As measured, Mg3BN3 (tetragonal, high-pressure phase) has a density of 2.75 g/cm³. When Mg3BN3 (space group P4/mmm) is calculated with DFT-r2SCAN, the density ρ is 2.80 g/cm3, the E_hull (compound itself excluded from the hull) is 65 meV per atom and the E_coh per atom is 4.66 eV/atom.
Experiment gives Ag6GeO4(SO4) (I41/amd) a volume of 14.42 Å³/atom (diffraction). When Ag6GeO4(SO4) (space group I41/amd) is calculated with DFT-HSE06, the average volume per atom is 14.6 A^3/atom.
When tetragonal Cu1 P1 S3 (space group P4_2/mnm, tetragonal) is calculated with r2SCAN+rVV10, the density ρ is 3.11 g/cm3, the E_hull (compound itself excluded from the hull) is -6 meV per atom and the E_coh per atom is 3.69 eV/atom.
When the (111) cubic Mg1 Rh2 Zr1 surface (space group Fm-3m, cubic) is calculated with DFT-r2SCAN, the surface energy is 2.16 J/m2.
In experiments on TiP (P63/mmc), the density is 4.08 g/cm³ (hexagonal, 298 K). We ran DFT-r2SCAN on TiP (space group P63/mmc) and found that its density ρ is 4.23 g/cm3, its E_hull (compound itself excluded from the hull) is -178 meV per atom, its E_coh per atom is 5.35 eV/atom and its electronic density of states at the Fermi level N(EF) is 0.39 per eV per atom.
When orthorhombic Ga2 N4 Si1 Zn1 (space group Pmn2_1, orthorhombic) is calculated with DFT-r2SCAN, the bulk elastic modulus is 206 GPa.
When MoO2 (space group Pbcn) is calculated with r2SCAN+U, the modulus of elasticity in shear is 83 GPa and the modulus of elasticity in tension is 223 GPa.
When monoclinic B2 N4 Nd1 Y1 (space group C2, monoclinic) is calculated with TASK (remark: 4f levels left out), the theoretical TASK lowest direct band gap minus fundamental band gap is 0.02 eV.
We ran r2SCAN+rVV10 on monoclinic ordered Sr0.5Ca0.5O2 (space group C2, monoclinic) and found that its total magnetic moment per atom is 0.00 μB per atom.
We ran DFT-PBEsol on the (10-17) rhombohedral N2 Pd2 Zr3 surface (space group R-3m, rhombohedral) and found that its surface energy is 1.30 J/m2.
When orthorhombic As1 K1 (space group P2_12_12_1, orthorhombic) is calculated with DFT-r2SCAN, the density ρ is 3.02 g/cm3, the E_hull (compound itself excluded from the hull) is -24 meV per atom and the E_coh per atom is 2.45 eV/atom.
We ran r2SCAN+rVV10 on orthorhombic As1 Ca2 Ir1 (space group Amm2, orthorhombic) and found that its average volume per atom is 23.1 A^3/atom.